## tetragonal CaWO4
revPBE+D3 results
rigidity modulus μ of the isotropic aggregate: 35.3 GPa
aggregate Young's modulus: 91.5 GPa
isotropic Poisson ratio ν: 0.297
C11: 138 GPa
C12: 57.2 GPa
C13: 43.1 GPa
experiment: shear modulus 37 GPa, Young's modulus 96 GPa, Poisson's ratio 0.293 (tetragonal, 295 K, Hill average of single-crystal elastic constants), C11 143 GPa (single crystal, 293 K), C12 62.6 GPa (tetragonal, single crystal, 298 K), C13 58.9 GPa (4.2 K, ultrasound velocities)

## α-MoO3 in Pnma
LDA results
highest Γ-point phonon frequency including LO-TO splitting: 1048 1/cm